First-principles data

compound  space group  case  theory  remark  top zone-centre optical mode [cm⁻¹]  observed
Al5PAs2Sb2  No. 44  -  DFT (r2SCAN)  without LO-TO splitting  417  -
MoGeSi  I4mm  -  PET-OMAD-S (machine-learned potential)  without LO-TO splitting  346  -
L21-Ni2TiAl  -  -  PET-OMat-S (machine-learned potential)  without LO-TO splitting  316  -
Ag3AsSe4  No. 215  (111) in-plane biaxial strain of -2.4%, no out-of-plane cell relaxation  DFT (r2SCAN)  without LO-TO splitting  247  -
BaPd4O8  R-3m  -  DFT-PBEsol  without LO-TO splitting  525  -
CaTa2O6  P4/mmm  on the lattice of SrTa2O6  DFT (r2SCAN)  without LO-TO splitting  884  -
L12 TaRh3  Pm-3m  +2.4% uniaxial strain along [001]  HISS+SOC  without LO-TO splitting  255  -
Mg3N2  P63/mmc  -  DFT (r2SCAN)  without LO-TO splitting  695  -
In3Al5P6Sb2  No. 160  -  PET-MAD-S 1.6 (machine-learned potential)  without LO-TO splitting  459  -
scheelite-type hafnium silicate  No. 88  -  DFT-PBEsol  without LO-TO splitting  878  HfSiO4 (I41/amd): highest zone-centre phonon = 1022 cm⁻¹ (powder, Raman spectroscopy)
Ba2AgAuO4  No. 12  using the Sr2AgAuO4 cell parameters  DFT-PBEsol  without LO-TO splitting  633  -
VNi2Si2  No. 139  -  MACE-MPA-0 (machine-learned potential)  without LO-TO splitting  522  -
CsPbCO3F  No. 187  -  PET-OMat-S (machine-learned potential)  without LO-TO splitting  1387  highest zone-centre phonon = 1407 cm⁻¹ (vibrational spectroscopy)
Ta4GaInC2  No. 187  -  DFT-PBEsol  without LO-TO splitting  682  -
Cd3HgZn2S6  No. 156  -  DFT (r2SCAN)  without LO-TO splitting  330  -
silicon carbide  No. 24  -  DFT (r2SCAN)  without LO-TO splitting  839  SiC (3C (zinc blende), F-43m): highest zone-centre phonon = 797.5 cm⁻¹ (292 K, FTIR reflectance)
Ba3Mg2As4  No. 12  at p = 3 GPa  SOGGA  without LO-TO splitting  290  -
potassium phosphide  No. 194  +2.4% isotropic strain within the (0001) plane  DFT-PBEsol  without LO-TO splitting  177  -
LaNiCu2  R3m  -  HSEsol  without LO-TO splitting  238  -
Sr2CaO3  P-3m1  +1% biaxial strain in the (0001) plane, other dimensions held  rigid-ion Morse (force field)  without LO-TO splitting  492  -
Cs3SO4Br  P-43m  -  vdW-DF2  without LO-TO splitting  888  -
barium orthogermanate  No. 40  -  SevenNet-l3i5 (machine-learned potential)  without LO-TO splitting  686  -
NaLi2MoF6  No. 148  ε_[0001] = -3%, uniaxial  DFT (r2SCAN)  without LO-TO splitting  538  -
Li2H6PtO6  No. 147  -  MACE-MPA-0+D3(BJ) (machine-learned potential)  without LO-TO splitting  3297  -